DFT results

NiPt intermetallic (space group P3m1), (11-20) in-plane biaxial strain of -1.6% | GGA-PBE | cell volume per atom 13.4 Å^3/atom
CuPt-ordered GaAlAs2, uniaxial [0001] strain of -2.25% | revPBE | calculated E_g^dir 0.886 eV
indium gallium sulfide InGaS2, two-dimensional crystal, -0.5% uniaxial strain along the shortest lattice vector | GGA-PBEsol | electron affinity (EA) 4.38 eV
PtWTe4 (space group P2/m) | rev-vdW-DF2 (remark: without LO-TO splitting) | highest optical phonon frequency at Γ 180 cm⁻¹
zirconium tantalum titanium silicide ZrTaTi2Si4 (space group Pmm2) | GGA-PBE | DOS within ~0.2 eV of E_F 0.527 states/eV per atom
Zn4Se3Te (space group Cm) | MACE-MPA-0+D3(BJ) (machine-learned potential) (remark: without LO-TO splitting) | highest optical phonon frequency at Γ 219 cm⁻¹
stage-1 RbC8, uniaxially strained by +2.4% along [010], zero transverse strain | r²SCAN | mean nearest-neighbour (NN) spacing 1.629 Å | shortest Rb–neighbor distance in the first coordination shell 3.166 Å | maximum distance from Rb to its first-shell neighbors 3.187 Å
magnesium tungsten oxide MgWO4 (space group Cmcm) | LAK (remark: doubtful: it includes the strain energy of another functional's geometry) | enthalpy of formation -2.69 eV/atom [expt.: MgWO4 (P2/c): formation enthalpy = -1517 kJ/mol (298 K, Kubaschewski's thermochemical tables)]
sodium manganese oxide Na5Mn6O12 (space group P1) | PBE+U | max. atomic spin moment m_s 3.880 μ_B
TaSiC2 (space group Pm) | PET-OMat-S (machine-learned potential) | wavenumber of the lowest-lying optical phonon at the Brillouin zone centre (negative if imaginary) 53.87 cm⁻¹
Bi4S3Se3, two-dimensional crystal | GGA-PBE | a-axis lattice constant 4.116 Å | lattice parameter b 7.134 Å | mean nearest-neighbour (NN) spacing 2.832 Å | height difference Δz between the highest and lowest atoms 6.967 Å
Co2GaAl intermetallic (space group P4/mmm), uniaxial [110] strain of +1% | GGA-PBE (remark: without LO-TO splitting) | highest optical phonon frequency at Γ 349 cm⁻¹
ScSnSe2I (space group I-4m2), uniaxially strained by +3% along [001], zero transverse strain | GGA-PBEsol | calculated E_g^dir 0.716 eV
Sn2GeSi (space group Pmm2), +1.5% biaxial strain in the (001) plane | PBEsol+SOC | DOS within ~0.2 eV of E_F 0.072 states/eV per atom
Ga2Al3P2As3 (space group R3m), uniaxial [1-100] strain of +1% | GGA-PBEsol | cell volume per atom 21.9 Å^3/atom
indium gallium sulfide InGaS3 (space group R-3) | MACE-MPA-0 (machine-learned potential) | cell volume per atom 20.7 Å^3/atom